Calculated properties

formula & symmetry & system & method & remark & result & observed \\
\hline
Sr$_2$MnZnO$_2$Se$_2$ & No. 8 & - & PET-OMat-S (machine-learned potential) & - & atomic volume 22.0 Å³ per atom & - \\
Cu$_2$HfBr$_6$ & No. 148 & - & r2SCAN & - & atomic volume 28.0 Å³ per atom & - \\
Mg$_6$SnAl & No. 123 & - & PBEsol & - & elastic stiffness c44 19.39 GPa; polycrystalline Poisson's ratio ν (Hill average) 0.286; longitudinal sound speed in the polycrystalline material 5.199 km/s; v$_t$ (polycrystal) 2.847 km/s; elastic Debye temperature θ$_D$ 340.7 K & - \\
Sn$_2$CSi$_5$ & No. 35 & - & PET-OMAD-S (machine-learned potential) & - & G$_{VRH}$ 44.82 GPa; modulus of elasticity (Hill average) 114.8 GPa; polycrystalline Poisson's ratio ν (Hill average) 0.281; H$_V$ (empirical estimate) 6.768 GPa; longitudinal sound speed in the polycrystalline material 6.058 km/s; v$_t$ (polycrystal) 3.344 km/s & - \\
GeO$_2$ & No. 82 & - & MACE-MPA-0 (machine-learned potential) & without LO-TO splitting & highest Γ-point phonon frequency 869 cm⁻¹ & GeO2 (rutile-type, P42/mnm): highest zone-centre phonon = 873 cm⁻¹ (300 K, micro-Raman spectroscopy) \\
ordered Ti$_3$Ni$_2$In$_{0.5}$Ga$_{0.5}$ & No. 139 & - & r2SCAN & - & ΔH$_f$ -0.34 eV/atom & - \\
InLaCuGa2 & I-4m2 & - & HSE06 & doubtful: it includes the strain energy of another functional's geometry & ΔH$_f$ -0.54 eV/atom & - \\
ordered InAs$_{0.4}$Sb$_{0.6}$ & No. 119 & - & PBEsol & - & elastic stiffness c44 28.99 GPa; polycrystalline Poisson's ratio ν (Hill average) 0.297; H$_V$ (empirical estimate) 3.349 GPa; longitudinal sound speed in the polycrystalline material 3.682 km/s; v$_t$ (polycrystal) 1.980 km/s; elastic Debye temperature θ$_D$ 207.4 K & - \\
KMg$_4$SbBi$_2$ & No. 123 & - & PBEsol & - & atomic volume 30.7 Å³ per atom & - \\
ZnHfO$_3$ & No. 161 & with the lattice vectors of ZnTiO$_3$ & r2SCAN & without LO-TO splitting & highest Γ-point phonon frequency 846 cm⁻¹ & - \\
V$_5$WC$_3$ & No. 156 & - & LDA & - & calculated band gap E$_g$ 0.00 eV & - \\
LiScPt & No. 11 & - & r2SCAN & - & density of electronic states g(E) within roughly 0.4 eV on either side of the Fermi level 0.561 states/eV per atom; maximum phonon frequency at Γ (simulation cell) 498.8 cm⁻¹ & - \\